Calculated properties

formula	symmetry	system	theory	remark	V/N [A^3/atom]	observed
orthorhombic TiTaO4	Cmc2_1	at 5 GPa	PBEsol	-	11.3	-
HfTi5Si6	Pmmm	at 10 GPa	PBEsol	-	13.8	-
rhombohedral IrRhCo2	R-3m	-	SevenNet-0 (machine-learned potential)	-	12.6	-
monoclinic PtNiGeSi	P2_1/m	-	PET-OMAD-S (machine-learned potential)	-	14.0	-
orthorhombic CSi7	Pmm2	at 2 GPa	WC	-	16.9	-
orthorhombic Ga3AlP2Bi2	Amm2	-	MACE-MPA-0 (machine-learned potential)	doubtful: it relaxed to a cell whose proportions differ from the given one's by over 8%	26.3	-
monoclinic NaFeO2	C2/m	-0.5% biaxial strain in the (100) plane	SevenNet-0+D3(BJ) (machine-learned potential)	-	10.7	unstrained NaFeO2 (Pna21): volume = 13.60 Å³/atom (diffraction)
hexagonal NaAuTe	P6_3/mmc	-1% uniaxial strain along [0001]	PBE	-	27.5	unstrained NaAuTe (P63/mmc): volume = 25.54 Å³/atom (diffraction)